G0W0 with spin-orbit coupling predicts that monoclinic GaCd2AgSe4 in Cm, no. 8 has a calculated energy gap of 0.49 eV. As measured, GaCd2AgSe4 (Pmn21) has a band gap of 1.7 eV (293 K, optical absorption edge).
r2SCANh predicts that rhombohedral Ta2Sr3O8 in R-3m, no. 166 has a calculated energy gap of 5.70 eV.
r2SCAN+rVV10 gives tetragonal Cd4CaTe5 in I-4m2, no. 119 a calculated energy gap of 1.46 eV.
HSE06 predicts that Mn3OF5 in Cmmm has a calculated energy gap of 2.35 eV.
G0W0 with spin-orbit coupling predicts that tetragonal In2Ba3O6 in I4/mmm, no. 139 has a calculated energy gap of 2.52 eV. Experimentally, In2Ba3O6 (I4/mmm) has a band gap of 2.8 eV (tetragonal, powder).
r2SCAN+U gives rhombohedral sodium manganese trichloride in R-3, no. 148 a calculated energy gap of 4.55 eV.
DD-RSH-CAM with spin-orbit coupling gives rhombohedral thallium(I) hexafluoroantimonate in R-3, no. 148 a calculated energy gap of 7.45 eV.
r²SCAN gives Rb2PbO3 in Cmc21 a calculated energy gap of 1.89 eV.
r2SCAN+rVV10 gives hexagonal GaCuMn in P63/mmc, no. 194 a calculated energy gap of 0.00 eV.
r²SCAN gives Ti4CN3 in Pm-3m a calculated energy gap of 0.00 eV.
HSE06 predicts that cubic NbTl3S4 in I-43m, no. 217 has a calculated energy gap of 3.13 eV. When NbTl3S4 (I-43m) is measured, the optical gap is 2.5 eV (optical transmittance edge).
r2SCAN+U gives triclinic CuK4TeO6 in P-1, no. 2 a calculated energy gap of 2.20 eV.
HSE06 gives tetragonal BeCd4S5 in I-4, no. 82 a calculated energy gap of 2.60 eV.
HSE06 gives rhombohedral InScTe3 in R3m, no. 160 a calculated energy gap of 0.55 eV.
optB86b-vdW gives rhombohedral Bi2Sb2S3 in R-3m, no. 166 a calculated energy gap of 0.00 eV.
DD-r2SCANH predicts that MgS in F-43m has a calculated energy gap of 5.69 eV.
DD-RSH-CAM with spin-orbit coupling predicts that trigonal RhLaTeO6 in P-31c, no. 163 has a calculated energy gap of 5.65 eV.
HSE06 with spin-orbit coupling predicts that tetragonal MgCu2SiTe4 in I-42m, no. 121 has a calculated energy gap of 1.35 eV.
r²SCAN gives Ti8Si in I4/mmm a calculated energy gap of 0.00 eV.
DD-r2SCANH with spin-orbit coupling gives orthorhombic Tl2GeO3 in Cmc21, no. 36 a calculated energy gap of 3.93 eV.
DD-RSH-CAM with spin-orbit coupling gives InAl2F9 in P-3c1 a calculated energy gap of 12.84 eV.
HSE06 gives cubic Cd8Se7S in F-43m, no. 216 a calculated energy gap of 1.52 eV.
evGW0 predicts that monoclinic In6Se7 in P21/m, no. 11 has a calculated energy gap of 0.67 eV. Experiment gives it a band gap of 0.34 eV (monoclinic, In6Te7 type, indirect).
HSEsol predicts that orthorhombic disodium metasilicate in Cmc21, no. 36 has a calculated energy gap of 5.72 eV.